hexagonal InScO3 (P6_3/mmc, no. 194) was studied in GLLB-SC, where its calculated smallest direct gap equals 4.709 eV. Within HSE, hexagonal Ga2S3 (P6_1, no. 169) (-1% (0001) biaxial strain) is found to have a calculated smallest direct gap of 2.948 eV. When unstrained Ga2S3 (Cc) is measured, the band gap is 3.2 eV. Within M06-SX, monoclinic CSe2 (C2/c, no. 15) is found to have a calculated smallest direct gap of 2.883 eV. Within DD-PBE0, rhombohedral InAlPAs (R3m, no. 160) (+3% biaxial (0001) strain at constant perpendicular cell length) is found to have a calculated smallest direct gap of 1.282 eV. Within HSE, orthorhombic InAlB2N4 (Pmm2, no. 25) is found to have a calculated smallest direct gap of 3.632 eV. Within HSE, AuAlSSe (I212121) (on the lattice of AgAlSSe) is found to have a calculated smallest direct gap of 1.540 eV. Within HSE12, monoclinic BiSbSeTe2 (P2/m, no. 10) ([010] axis strained by +1.5%, remaining dimensions unchanged) is found to have a calculated smallest direct gap of 0.625 eV. rhombohedral MgZn3S2Te2 (R3m, no. 160) was studied in r²SCAN, where its calculated smallest direct gap equals 0.985 eV. Within B3PW91, orthorhombic SbF3 (Ama2, no. 40) is found to have a calculated smallest direct gap of 6.465 eV. Within HLE17, monoclinic TeS2 (C2, no. 5) (external pressure of 2 GPa) is found to have a calculated smallest direct gap of 1.534 eV. orthorhombic AlH3 (Immm, no. 71) was studied in HSE12s, where its calculated smallest direct gap equals 3.532 eV. As measured, AlH3 (R-3c) has an optical gap of 3.72 eV (powder, UV-vis diffuse reflectance absorption edge). monoclinic BaSr2Zn3O6 (C2, no. 5) (external pressure of 4.5 GPa) was studied in HSE, where its calculated smallest direct gap equals 4.061 eV. tetragonal B2NP (P-4m2, no. 115) (-3% (110) biaxial strain) was studied in GW (G0W0@r2SCAN), where its calculated smallest direct gap equals 2.122 eV. Within r2SCAN+D3(BJ), K4SiGeP4 (I222) (-1% uniaxial strain along [001]) is found to have a calculated smallest direct gap of 1.735 eV. Within HSE, trigonal Cd5SnS4Te2 (P3m1, no. 156) is found to have a calculated smallest direct gap of 0.932 eV. Au2BrI (P-421m) (at 2 GPa) was studied in DSH, where its calculated smallest direct gap equals 2.750 eV. CaSr3S4 (P4/mmm) (-1.5% biaxial strain in the (100) plane) was studied in DD-RSH-CAM, where its calculated smallest direct gap equals 4.113 eV. Within GGA-PBEsol, rhombohedral Mg5S3SeTe (R3m, no. 160) is found to have a calculated smallest direct gap of 1.222 eV. monoclinic Ge2TeSe4S2 (C2, no. 5) (uniaxially strained by -2% along [010]) was studied in HSE (remark: doubtful), where its calculated smallest direct gap equals 1.118 eV. wurtzite CdSe (P6_3mc, no. 186) was studied in HSE, where its calculated smallest direct gap equals 1.573 eV. When it is measured, the band gap is 1.73 eV (wurtzite). cubic ZrRu2Sn (Fm-3m, no. 225) (-1% (001) biaxial strain) was studied in HSE (remark: doubtful), where its calculated smallest direct gap equals 0.449 eV. Within B3PW91, orthorhombic LaBrI2 (Cmcm, no. 63) (+1.5% (010) biaxial strain) is found to have a calculated smallest direct gap of 3.935 eV. Within AM05, wurtzite AlP (P63mc) (-0.8% biaxial strain in the (0001) plane) is found to have a calculated smallest direct gap of 2.463 eV. In the lab, unstrained AlP (zincblende, F-43m) shows a smallest direct gap of 3.58 eV (300 K). Within HSE, rhombohedral Ti2PtNiGe2 (R3m, no. 160) is found to have a calculated smallest direct gap of 1.684 eV.